Simulation summary

| formula | space group | theory | remark | result | expt. |
|---|---|---|---|---|---|
| cubic Ba | Im-3m, #229 | DFT-LDA | - | Poisson's ratio (Hill) 0.235; isotropic aggregate V_P 2.150 km/s; S-wave velocity of the polycrystalline material 1.266 km/s; Debye temperature (elastic) 110.3 K | Poisson's ratio 0.276 (bcc (A2)), longitudinal speed of sound 2080 m/s (295 K), transverse speed of sound 1160 m/s (W type (bcc)), Debye temperature 110.5 K (0 K) |
| antiperovskite Ca3NBi | Pm-3m | GGA-PBEsol | - | Poisson's ratio (Hill) 0.166; isotropic aggregate V_P 5.041 km/s; S-wave velocity of the polycrystalline material 3.189 km/s; Debye temperature (elastic) 368.1 K | - |
| In4AsP3 | P-43m | r²SCAN | doubtful | Poisson's ratio (Hill) 0.285; S-wave velocity of the polycrystalline material 2.584 km/s; Debye temperature (elastic) 288.1 K | - |
| AuCu3-type LaPb3 | - | PBE+D3(BJ) | - | Poisson's ratio (Hill) 0.295; isotropic aggregate V_P 2.855 km/s; S-wave velocity of the polycrystalline material 1.540 km/s; Debye temperature (elastic) 166.0 K | - |
| A15 Ta3Sb | - | r²SCAN | - | Poisson's ratio (Hill) 0.299; isotropic aggregate V_P 4.641 km/s; S-wave velocity of the polycrystalline material 2.484 km/s; Debye temperature (elastic) 313.1 K | - |
| Au | - | GGA-PBEsol | - | Poisson's ratio (Hill) 0.433; isotropic aggregate V_P 3.292 km/s; S-wave velocity of the polycrystalline material 1.129 km/s; Debye temperature (elastic) 148.6 K | Poisson's ratio 0.42 (hard drawn), longitudinal speed of sound 3.25 km/s (polycrystal), transverse speed of sound 1200 m/s (293 K, hard-drawn), Debye temperature 165 K (low-temperature value) |
| CdTe | - | PBEsol+D3(BJ) | - | Poisson's ratio (Hill) 0.376; isotropic aggregate V_P 3.239 km/s; S-wave velocity of the polycrystalline material 1.444 km/s; Debye temperature (elastic) 150.4 K | Poisson's ratio 0.41 (zincblende), longitudinal speed of sound 3.08 km/s, transverse speed of sound 1.7 km/s (zincblende, 300 K), Debye temperature 163 K (sphalerite, 0 K) |
| Pt | - | PW91 | - | Poisson's ratio (Hill) 0.401; isotropic aggregate V_P 3.928 km/s; S-wave velocity of the polycrystalline material 1.597 km/s; Debye temperature (elastic) 214.8 K | Poisson's ratio 0.396, longitudinal speed of sound 3.96 km/s (298 K), transverse speed of sound 1.72 km/s, Debye temperature 240 K (low-temperature value) |
| orthorhombic FePtNi2 | Pmmm, #47 | GGA-PBE | - | Poisson's ratio (Hill) 0.332; isotropic aggregate V_P 4.964 km/s; S-wave velocity of the polycrystalline material 2.488 km/s; Debye temperature (elastic) 358.1 K | - |